In7As6Sb in I-4m2, As_In⁰ (site 4 of 4), 28 atoms per supercell by HSE06+D3(BJ)-ATM => theoretical widest DOS gap near the Fermi level EF 0.214 eV, theoretical E_LUMO − E_HOMO 0.214 eV
trigonal ZrLi2F6 by HSE03 => theoretical widest DOS gap near the Fermi level EF 8.756 eV, theoretical E_LUMO − E_HOMO 8.756 eV
ZrSnGe2Si2N8 in Pm, Zr_Si⁰ (site 2 of 2), 28 atoms per supercell by PBE0@PBE => theoretical widest DOS gap near the Fermi level EF 3.662 eV, theoretical E_LUMO − E_HOMO 3.662 eV
W2ZnCdO8 in P2, v_O⁰ (site 4 of 4), 24 atoms per supercell by PBE => theoretical widest DOS gap near the Fermi level EF 1.726 eV, theoretical E_LUMO − E_HOMO 1.726 eV
CaCN2 in R-3m by HSE06@PBE => theoretical widest DOS gap near the Fermi level EF 4.757 eV, theoretical E_LUMO − E_HOMO 4.757 eV
Al5GaP3As3 in P3m1 by MS2 => theoretical widest DOS gap near the Fermi level EF 1.487 eV, theoretical E_LUMO − E_HOMO 1.487 eV
Ba2OI2 in Ibam, Cl_O, substituted fraction x = 1/10 by LDA => theoretical widest DOS gap near the Fermi level EF 2.607 eV, theoretical E_LUMO − E_HOMO 0.000 eV
hexagonal ZnSe by r2SCANh => theoretical widest DOS gap near the Fermi level EF 2.705 eV, theoretical E_LUMO − E_HOMO 2.705 eV [experiment: band gap = 2.8 eV (wurtzite, 0 K, direct)]
ordered AlP0.5As0.5 in R3m, N_P, substituted fraction x = 1/7 by PBEsol => theoretical widest DOS gap near the Fermi level EF 1.031 eV, theoretical E_LUMO − E_HOMO 1.031 eV
Bi4Sb2Te9, sheet by HSE06@PBE => theoretical widest DOS gap near the Fermi level EF 1.212 eV, theoretical E_LUMO − E_HOMO 1.212 eV
WHfO4 in P2_1 by HSE06@PBE => theoretical widest DOS gap near the Fermi level EF 3.586 eV, theoretical E_LUMO − E_HOMO 0.456 eV
Sc3PO7 in R3m by r2SCANh => theoretical widest DOS gap near the Fermi level EF 6.349 eV, theoretical E_LUMO − E_HOMO 6.349 eV
Mg4GeSiO8 in P3m1 by SCAN => theoretical widest DOS gap near the Fermi level EF 4.557 eV, theoretical E_LUMO − E_HOMO 4.557 eV
Ti2ZrHfO8 in Cm, Pd_Ti (6-fold site), Pd doping level: 25% by r2SCAN+rVV10 => theoretical widest DOS gap near the Fermi level EF 1.917 eV, theoretical E_LUMO − E_HOMO 1.917 eV
ordered W0.5Mo0.5S2 in Pmma by GFN1-xTB (tight binding) (remark: doubtful: it relaxed to a cell whose proportions differ from the given one's by over 8%) => theoretical widest DOS gap near the Fermi level EF 1.477 eV, theoretical E_LUMO − E_HOMO 1.477 eV [experiment: W0.5Mo0.5S2 (alloy, P63/mmc): band gap = 1.4 eV (photoluminescence at ambient conditions)]
ordered Hf0.5Zr0.5O2 in P2_1/m, Hf_Zr⁰, 24 atoms per supercell by LDA => theoretical widest DOS gap near the Fermi level EF 4.160 eV, theoretical E_LUMO − E_HOMO 4.160 eV
ordered K0.4Na0.6Br in I4/mmm, Rb-for-K substitution, 1 in 10 by PBEsol => theoretical widest DOS gap near the Fermi level EF 3.975 eV, theoretical E_LUMO − E_HOMO 3.975 eV
ordered Sn0.25Si0.75C in P-43m, Sn_Si⁰, 64 atoms per supercell by LDA => theoretical widest DOS gap near the Fermi level EF 1.641 eV, theoretical E_LUMO − E_HOMO 1.641 eV
BN in P-6m2, v_N⁰ (site 2 of 2), 48 atoms per supercell by SCAN => theoretical widest DOS gap near the Fermi level EF 2.795 eV, theoretical E_LUMO − E_HOMO 0.319 eV [experiment: undoped BN (P-6m2): optical gap = 6.04 eV (deep-UV cryogenic micro-photoluminescence of the exciton)]
NbBr4 in C2/m by rev-vdW-DF2 => theoretical widest DOS gap near the Fermi level EF 0.770 eV, theoretical E_LUMO − E_HOMO 0.770 eV
SnHf2SiO8 in I-4m2, In_Si, substituted fraction x = 1/4 by revTPSS => theoretical widest DOS gap near the Fermi level EF 2.950 eV, theoretical E_LUMO − E_HOMO 0.000 eV
ZnCd6S7 in P1, v_S⁰ (site 6 of 7), 28 atoms per supercell by PBE0@PBE => theoretical widest DOS gap near the Fermi level EF 3.184 eV, theoretical E_LUMO − E_HOMO 3.184 eV
Mo2W2SSe7 in Cm, v_Mo⁰ (site 1 of 2), 24 atoms per supercell by r2SCAN+D3(BJ) => theoretical widest DOS gap near the Fermi level EF 0.243 eV, theoretical E_LUMO − E_HOMO 0.000 eV
Mo2W2Se7Te in P3m1 by HSE06@PBE => theoretical widest DOS gap near the Fermi level EF 1.005 eV, theoretical E_LUMO − E_HOMO 1.005 eV
ScLuSi2O7 in C2, F_i⁰, 33 atoms per supercell by PBEsol => theoretical widest DOS gap near the Fermi level EF 4.529 eV, theoretical E_LUMO − E_HOMO 0.000 eV
ordered Li0.8Na0.2F in I4/mmm, Zn_Li (site 1 of 2), substituted fraction x = 1/20 by PBE+D3(BJ) => theoretical widest DOS gap near the Fermi level EF 5.103 eV, theoretical E_LUMO − E_HOMO 0.403 eV
cristobalite-like BPO4, v_B⁰, 30 atoms per supercell by HSE06@PBE => theoretical widest DOS gap near the Fermi level EF 6.134 eV, theoretical E_LUMO − E_HOMO 1.533 eV, net spin magnetisation per cell 3 μ_B, maximum atom-resolved spin moment 0.364 μ_B
Al3PSb2 in I-4m2, Ge_P, substituted fraction x = 1/5 by PBEsol => theoretical widest DOS gap near the Fermi level EF 0.802 eV, theoretical E_LUMO − E_HOMO 0.000 eV
Cs2S3 in Cc by HSE06@PBE => theoretical widest DOS gap near the Fermi level EF 2.399 eV, theoretical E_LUMO − E_HOMO 2.399 eV
KCsAs2F12 in P-1, Si_As, Si doping level: 25% by LDA => theoretical widest DOS gap near the Fermi level EF 4.929 eV, theoretical E_LUMO − E_HOMO 0.036 eV
MgCd2ZnO4 in Pm by PBE => theoretical widest DOS gap near the Fermi level EF 0.631 eV, theoretical E_LUMO − E_HOMO 0.631 eV
V2InYO8 in I-4 by HSE03 => theoretical widest DOS gap near the Fermi level EF 3.228 eV, theoretical E_LUMO − E_HOMO 3.228 eV